YbIn (Pm-3m): calculated and measured properties

Lattice constant a
- calculated, DFT-PBEsol: 3.728 Å
- calculated, DFT (r2SCAN): 3.771 Å
- measured: 3.814 Å (CsCl type, 298 K)
- measured: 3.828 Å (diffraction)

Volume
- calculated, PET-OMat-S (machine-learned potential): 25.64 Å³/atom
- calculated, DFT (r2SCAN): 26.82 Å³/atom
- calculated, hybrid DFT (HSE06): 28.69 Å³/atom
- calculated, MS0: 26.53 Å³/atom
- calculated, DFT-PBEsol: 25.9 Å³/atom
- calculated, rVV10: 27.44 Å³/atom
- calculated, TPSS: 26.88 Å³/atom
- measured: 27.60 Å³/atom (diffraction)
- measured: 28.05 Å³/atom (diffraction)